DFT results

EAM (force field) run on NiCoFe2 (P2/m) finished: volume per atom = 11.4 Å³/atom
SevenNet-0 (machine-learned potential) run on ordered GeS0.8Se0.2 (I4/mmm) (remark: doubtful: it relaxed to a cell whose proportions differ from the given one's by over 8%) finished: volume per atom = 22.9 Å³/atom
PET-OMAD-S (machine-learned potential) run on Tl2TeCl6 (Fm-3m), under 1 GPa finished: volume per atom = 26.5 Å³/atom; vs experiment: Tl2TeCl6 (Fm-3m) at ambient pressure: volume 28.68 Å³/atom (diffraction)
DFT (PBEsol) run on NbTaTiC3 (I4mm), (001)-plane biaxial strain: -1.6% finished: volume per atom = 10.4 Å³/atom